- trigonal Al2GaN4Sc (space group P3m1), -0.5% uniaxial strain along [0001]: DFT (PBEsol) cell volume per atom 11.6 Å³/atom
- Mg3N2 (space group R-3c): r2SCAN+D4 computed band gap E_g 1.87 eV; vs expt.: Mg3N2 (Ia-3): band gap 2.8 eV
- orthorhombic AgCa6Pt (space group Amm2), +1.5% uniaxial strain along [010]: DFT (PBEsol) average DOS within approximately ±0.2 eV of the Fermi level 0.769 states/eV per atom, total energy per atom referenced to zero strain 0.518 meV per atom, uniaxial stress (+ tensile, − compressive) 0.376 GPa
- NbW3CN3 (space group P3m1): DFT (PBEsol) bulk modulus B 382 GPa
- cubic CO (carbon monoxide) (space group P2_13): HISS computed band gap E_g 8.89 eV
- tetragonal ordered Cs1.5Rb0.5Se (space group P-4m2): r2SCAN0 computed lowest direct bandgap 3.428 eV
- trigonal CaHg2Sn2Sr (space group P3m1): BEEF-vdW enthalpy of formation -0.43 eV atom⁻¹
- orthorhombic Al3As2InP2 (space group Pmm2): r2SCAN meta-GGA (remark: without LO-TO splitting) maximum zone-center phonon frequency (no LO-TO splitting) 433 cm⁻¹
- monoclinic Al4As4Ga4P3Sb (space group Pm): GFN1-xTB (tight binding) cell volume per atom 22.9 Å³/atom
- monoclinic Ga2Na2OSe3 (space group C2), -1% uniaxial strain along [010]: HISS+SOC computed band gap E_g 3.22 eV
- trigonal PtS3Se5V3 (space group P3m1): r2SCAN+rVV10 calculated density 5.775 g/cm^3, average nearest-neighbor distance ⟨d_NN⟩ 2.438 Å, a-axis length 3.441 Å, c-axis lattice parameter 23.53 Å, average of the 6 shortest interatomic distances from the V site 2.467 Å
- orthorhombic Hf3O8Si (space group Immm): DFT (PBEsol) cell volume per atom 11.3 Å³/atom